Calculated properties

1. Cu3AsTe4 (space group Pmn21): r2SCAN+rVV10 electronic density of states N(EF) with SO coupling 0.37 per eV per atom
2. Ir2MnLa2 (space group Immm): r²SCAN Mn-projected spin moment magnitude from a calculation with spin-orbit coupling 3.81 μ_B
3. LBO (LiB3O5): r²SCAN formation energy from the elements -2.59 eV atom⁻¹; vs measured: formation enthalpy -1113.7 kcal/mol for Li2B6O10 (polycrystal, 298 K, solution calorimetry)
4. β-Mo2SmRbO8: r²SCAN volume per atom 16.7 Å³/atom; vs measured: volume 16.46 Å³/atom (300 K, diffraction)
5. Ga4InMg2 (space group P1): r²SCAN volume per atom 20.2 Å³/atom
6. IrTi3Sr4O12 (space group P4/m): r²SCAN dE_g/dP -1.0 meV/GPa, computed band gap volume deformation potential 0.19 eV, incompressibility K 188 GPa
7. ThCe2Sr3P6 (space group C2/m): r2SCAN+rVV10 formation energy from the elements -1.54 eV atom⁻¹
8. Co3FeTi4 (space group P4/mmm): r²SCAN R at λ = 450 nm 52 %, R at λ = 550 nm 53 %, R at λ = 633 nm 50 %, R at λ = 650 nm 49 %
9. CaFe2O7B2 (space group R32): r2SCAN+U mean atomic spin moment of iron including its induced spin density 5 μ_B
10. Sn4AlPt3La2 (space group P-4m2): r²SCAN Al NQCC (absolute value) 7.70 MHz, highest ν_NQR(Al) 2.31 MHz
11. Ca3IrCu2 (space group Pnma): r²SCAN ωp 2.29 eV, √⟨v_F²⟩ 2.79 ×10⁵ m/s, electrical resistivity times electron MFP 28.6 ×10⁻¹⁶ Ω m², lowest Drude plasma frequency 1.84 eV, maximum Drude plasma frequency 2.68 eV, figure of merit ρλ along the optimal transport axis 21.0 ×10⁻¹⁶ Ω m²
12. BaLi2GeTeS3 (space group Cm): r2SCAN+rVV10 computed VBM–CBM gap 1.80 eV
13. BiPtBa (space group P-6m2): r2SCAN+rVV10 average Bader charge of Ba 1.33 e, average Bader charge of Pt -1.09 e, average Bader charge of Bi -0.25 e
14. Au2CsPS4 (space group I222): r2SCAN+rVV10 E(VB) − E(VB−1) 0.37 eV
15. Mn4SiO7TeCl2 (space group P21/m): r2SCAN+U+rVV10 bulk elastic modulus 68 GPa
16. Y2Pt9In (space group P4/mmm): r²SCAN electronic density of states N(EF) with SO coupling 0.75 per eV per atom